First-principles data

AgAuK2O4 [Pm], Hg replacing Ag, 1 of 4 replaced | DFT-r2SCAN | computed max. energy gap near EF: 0.724 eV | computed electronic gap between occupied and empty levels: 0.724 eV
BrCl3Nb [C2/m], neutral Cu interstitial, 30-atom supercell | DFT (LDA) (remark: doubtful) | computed max. energy gap near EF: 0.269 eV
Ag4CdGe2S7 [Cc], Br replacing S (site 6 of 7), 1 of 14 replaced | SOGGA11 (remark: doubtful) | computed max. energy gap near EF: 0.550 eV
Br2Cs2ORb2 [I4/mmm] | DFT-HSE06 | computed max. energy gap near EF: 2.127 eV | computed electronic gap between occupied and empty levels: 2.127 eV
CdCsF5K2 [Immm], neutral Cd vacancy defect, 36-atom supercell | DD-r2SCANH | computed max. energy gap near EF: 6.666 eV | computed electronic gap between occupied and empty levels: 1.628 eV | net spin magnetization integrated over the cell: 2 Bohr magnetons | largest atomic spin magnetic moment: 0.287 Bohr magnetons
Mg2O3Zn [Cmmm], neutral O vacancy defect (site 2 of 4), 48-atom supercell | DD-RSH-CAM | computed max. energy gap near EF: 4.404 eV | computed electronic gap between occupied and empty levels: 4.404 eV
AlF6NaTl2 [Fm-3m], neutral antisite Tl on the Al sublattice, 40-atom supercell | CAM-B3LYP | computed max. energy gap near EF: 7.635 eV | computed electronic gap between occupied and empty levels: 7.635 eV
AuCl2IRb4 [P2/m], S replacing Cl (site 2 of 2), 1 of 8 replaced | RS-DDH (remark: doubtful) | computed max. energy gap near EF: 2.830 eV
huntite-type Al3B4O12Tb | DFT-r2SCAN | computed max. energy gap near EF: 1.811 eV | computed electronic gap between occupied and empty levels: 1.403 eV
BiCsO2 [C2/c] | SOGGA11 | computed max. energy gap near EF: 3.254 eV | computed electronic gap between occupied and empty levels: 3.254 eV
grossite (CA2), Ba replacing Ca, 1 of 4 replaced | HSEsol | computed max. energy gap near EF: 5.659 eV | computed electronic gap between occupied and empty levels: 5.659 eV
Ruddlesden-Popper Ba2SnO4 [I4/mmm], Ni substituting for Sn, 1 in 5 | DFT-HSE06 (remark: doubtful) | computed max. energy gap near EF: 2.547 eV
plumboselite (O5Pb3Se), Te replacing Se, 1 of 4 replaced | DFT (LDA) | computed max. energy gap near EF: 2.483 eV | computed electronic gap between occupied and empty levels: 2.483 eV
EuBrI [Pnma], neutral I interstitial, 24-atom cell | DFT-PBEsol (remark: doubtful: the cell, or its vacuum, may be too small for this result) | computed max. energy gap near EF: 0.797 eV | computed electronic gap between occupied and empty levels: 0.000 eV
ordered Cd0.75Hg0.25Te [P-4m2], Se replacing Te (next to 2 Cd and 2 Hg), x_Se = 25% | DFT-HSE06 | computed max. energy gap near EF: 1.015 eV | computed electronic gap between occupied and empty levels: 1.015 eV [measured: Cd0.75Hg0.25Te (alloy, F-43m): optical gap 1.03 eV (film, electrodeposited, annealed at 300 C, optical absorption)]
ordered BaSe0.25Te0.75 [Cmmm] | MVS | computed max. energy gap near EF: 2.300 eV | computed electronic gap between occupied and empty levels: 2.300 eV
MnO4Ti [P2_1/c] | r2SCAN+rVV10 | computed max. energy gap near EF: 1.132 eV | computed electronic gap between occupied and empty levels: 1.132 eV
Mo3O8Zn2 [P6_3mc], Cr replacing Zn (4-fold site), 1 of 4 replaced | DD-r2SCANH (remark: doubtful: this method may have relaxed the cell to another structure than the given one) | computed max. energy gap near EF: 0.251 eV | computed electronic gap between occupied and empty levels: 0.102 eV | net spin magnetization integrated over the cell: 4 Bohr magnetons | largest atomic spin magnetic moment: 2.732 Bohr magnetons [measured: undoped Mo3O8Zn2 (P63mc): band gap 1.9 eV]
Fr2AsCl5 [I4mm], neutral Cl vacancy (site 2 of 2), 32-atom cell | HISS (remark: doubtful) | computed max. energy gap near EF: 2.577 eV
scheelite-type BaMoO4 [I41/a], Ru substituting for Mo, 1 in 8 | RS-DDH (remark: doubtful) | computed max. energy gap near EF: 3.753 eV [measured: undoped BaMoO4 (scheelite, I41/a): optical gap 4.5 eV (powder, ball-milled 5 h at 500 rpm, crystallite size 24 nm, UV-Vis absorption)]
ordered In0.5Ga0.5N [Cc] | WC | computed max. energy gap near EF: 0.558 eV | computed electronic gap between occupied and empty levels: 0.558 eV [measured: In0.5Ga0.5N (alloy, wurtzite, P63mc): band gap 1.75 eV (film, 295 K, optical absorption)]
F5FrMnRb [Pmmm], Ge replacing Mn, 1 of 4 replaced | DFT-HSE06 | computed max. energy gap near EF: 2.332 eV | computed electronic gap between occupied and empty levels: 2.332 eV | net spin magnetization integrated over the cell: 5 Bohr magnetons | largest atomic spin magnetic moment: 4.374 Bohr magnetons
magnesium orthosilicate (Mg2SiO4) [P-3m1], Mo replacing Si, 1 of 6 replaced | DFT-HSE06 (remark: doubtful) | computed max. energy gap near EF: 2.916 eV [measured: undoped Mg2SiO4 (forsterite, olivine, Pnma): band gap 8.8 eV (approximate)]
FeLa2LiO6 [R-3], Cd replacing Fe, 1 of 4 replaced | DFT-PBEsol (remark: not the ground state) | computed max. energy gap near EF: 0.273 eV | computed electronic gap between occupied and empty levels: 0.000 eV
ordered Ga0.375Al0.625P0.625Sb0.375 [Pmm2], Si replacing Al (site 2 of 5), 1 of 10 replaced | DFT (LDA) | computed max. energy gap near EF: 0.262 eV | computed electronic gap between occupied and empty levels: 0.000 eV
CaO3Sr2 [Fddd], Sc replacing Ca, 1 of 4 replaced | DFT-HSE06 | computed max. energy gap near EF: 4.439 eV | computed electronic gap between occupied and empty levels: 0.000 eV
MnO6Ti2Zn [R3], In replacing Zn, 1 of 4 replaced | DFT-HSE06 | computed max. energy gap near EF: 2.503 eV | computed electronic gap between occupied and empty levels: 0.432 eV | largest atomic spin magnetic moment: 4.327 Bohr magnetons
demicheleite-(Cl) (bismuth sulfide chloride) [Pnma], Mg replacing Bi, x_Mg = 25% | GW (G0W0 from HSE06) | computed max. energy gap near EF: 1.423 eV | computed electronic gap between occupied and empty levels: 1.050 eV [measured: undoped BiSCl (SbSI type, Pnma): band gap 1.89 eV]
ordered PbSe0.5Te0.5 [P2/m], I replacing Se (site 2 of 2), 1 of 6 replaced | DFT-r2SCAN (remark: doubtful: the cells may differ in a second way, such as a distortion that only some of them made, so their differences needn't come from the stated change) | computed max. energy gap near EF: 0.728 eV [measured: undoped PbSe0.5Te0.5 (alloy, Fm-3m): band gap 0.3 eV (300 K, optical gap)]
Ga2InN3 [Pmn2_1] | mBJ | computed max. energy gap near EF: 1.642 eV | computed electronic gap between occupied and empty levels: 1.642 eV
CaINSr [P6_3mc] | revTPSS | computed max. energy gap near EF: 2.191 eV | computed electronic gap between occupied and empty levels: 2.191 eV
ordered ReS0.5Se0.5Te, As replacing S in a sheet, 1 of 6 replaced | DFT-HSE06 (remark: doubtful: the cell isn't fully relaxed) | computed max. energy gap near EF: 1.272 eV | computed electronic gap between occupied and empty levels: 0.000 eV